Fe3Ge [Pm-3m]
functional: MS2
density of states N(E) averaged over approximately EF ± 0.2 eV: 0.551 states/eV per atom
mean Fermi velocity ⟨vF⟩: 3.011 10⁵ m/s
spin polarisation of the electronic states near the Fermi level: -25.69 %
largest local spin magnetic moment μ_spin: 2.208 Bohr magnetons
experimental value: ordered moment = 2.2 μB (for Fe, magnetization and Mossbauer spectroscopy)

AuNi3 [Pm-3m]
functional: LAK
density of states N(E) averaged over approximately EF ± 0.2 eV: 1.168 states/eV per atom
mean Fermi velocity ⟨vF⟩: 2.766 10⁵ m/s
spin polarisation of the electronic states near the Fermi level: -78.42 %
largest local spin magnetic moment μ_spin: 0.857 Bohr magnetons

Au₃Ga [Pm3̄m, #221]
functional: r2SCAN
density of states N(E) averaged over approximately EF ± 0.2 eV: 0.344 states/eV per atom
mean Fermi velocity ⟨vF⟩: 9.957 10⁵ m/s

EuCa [P4/mmm, #123]
functional: r2SCAN
remark: not the ground state; doubtful
density of states N(E) averaged over approximately EF ± 0.2 eV: 1.331 states/eV per atom
spin polarisation of the electronic states near the Fermi level: 29.11 %